Simulation summary

Ga2Al2P3As in Cm / PBE / atomic volume: 22 Å3/atom
ordered W₀.₅Mo₀.₅Si₂ in C2/m, (100) facet, 15.6-Å-thick slab / MACE-MPA-0 (machine-learned potential) / surface energy per unit area: 2.2 J m-2
ordered In₀.₂₅Ga₀.₇₅S in P3m1 / PBE+D3(BJ) / unit cell dimension a: 3.658 angstrom / c-axis length: 15.58 angstrom
SnGe₂S₃Se₃ in P31m / r2SCAN+D3(BJ)-ATM / atomic volume: 23 Å3/atom
MoAlSi in P3₂12, (0001) facet, 6.6-Å-thick slab / LDA (remark: doubtful: it includes the strain energy of another functional's geometry) / surface energy per unit area: 2.5 J m-2
ScGaAlInO6 in R3, Hg substituting for Al, 1 in 4 / vdW-DF-C09 (remark: doubtful: a missing or small moment may come from starting with too little spin, or none) / net spin magnetisation per cell: 0.000 μB / maximum spin magnetic moment on a single atom: 0.000 μB
Sn₂GeSiO₈ in Pmmm, bismuth-on-tin substitution (site 2 of 2), sublattice concentration 1/8 / PBE (remark: doubtful) / net spin magnetisation per cell: 0.174 μB / maximum spin magnetic moment on a single atom: 0.034 μB
alpha-quartz silica in P3₂21, (0001) facet, 9.1-Å-thick slab / HSE06@PBE / electron affinity: 4.1 eV; vs experiment: SiO2 (phase not stated): electron affinity = 0.9 eV
ordered Ta₀.₅Nb₀.₅C in P4/mmm / PET-OMat-S (machine-learned potential) (remark: without LO-TO splitting) / maximum zone-center phonon frequency (no LO-TO splitting): 573 cm⁻¹
hcp lead in P6₃/mmc, (0001) facet, 11.7-Å-thick slab / PBE / electronic DOS in a window of about ±0.2 eV centered on the Fermi energy: 0.604 states/eV per atom
FeB-type titanium monosilicide, (001) facet, 7.4-Å-thick slab / rev-vdW-DF2 / E_vac − E_F: 4.3 eV
Al₆PAs₃Sb₂ in Pmm2, neutral antimony vacancy (site 1 of 2), 24-atom cell, chemical potentials of the pure elements / LDA / E_f: 3.0 eV
Nb5CN4 in I4/m, (110) surface, 14.8 Å film / r2SCAN / electronic DOS in a window of about ±0.2 eV centered on the Fermi energy: 0.375 states/eV per atom
cubic CoSe2 in Pa-3, (001) surface, 8.8 Å film / PET-OMat-S (machine-learned potential) / surface energy per unit area: 0.3 J m-2
WMoS4 in Pmmn / MACE-MPA-0+D3(BJ) (machine-learned potential) / ΔE_f: -1.0 eV atom⁻¹
Ga2Al3P2As3 in Cm, neutral Al vacancy (site 2 of 3), 30-atom cell / PBE (remark: doubtful: the moment doesn't fit the electron count, so bands are partly filled on this k-mesh) / net spin magnetisation per cell: 1.369 μB / maximum spin magnetic moment on a single atom: 0.197 μB
tungsten trioxide in Pm3̄m / HSE06 / calculated widest DOS gap near the Fermi level E_F: 1.443 eV / calculated energy separation between the highest filled and lowest empty states: 1.443 eV; vs experiment: WO3 (P21/c): band gap = 2.7 eV (indirect)
orthorhombic germanium monosulfide in Pnma / HSE06@PBE / calculated smallest direct gap: 1.799 eV; vs experiment: smallest direct gap = 1.7 eV (single crystal, 20 K, photoreflectance)
CuPt-ordered InAlP2 in R3m, (11-20) surface, 6.1 Å film / LDA / ionisation energy: 5.5 eV
WMo3S8 in P-6m2, Sb substituting for W, 1 in 4 / PBE+D3(BJ) (remark: doubtful) / calculated widest DOS gap near the Fermi level E_F: 0.284 eV
MgAl₂N₂ in R3̄m, (112̄0) facet, 6.1-Å-thick slab / LDA / calculated band gap: 0.9 eV
K2PdBr4 in P4/mmm / LDA (remark: doubtful) / hole eff. mass (directional harmonic avg.): 3.229 m_0
Pt in Fm-3m, (110) surface, 9.7 Å film / PBEsol / E_vac − E_F: 5.3 eV; vs experiment: work function = 5.4 eV ((110) face)
Ta2NbN3 in P-6m2, neutral Nb-on-Ta antisite, 24-atom cell, from the pure elements / SevenNet-0 (machine-learned potential) / E_f: 0.0 eV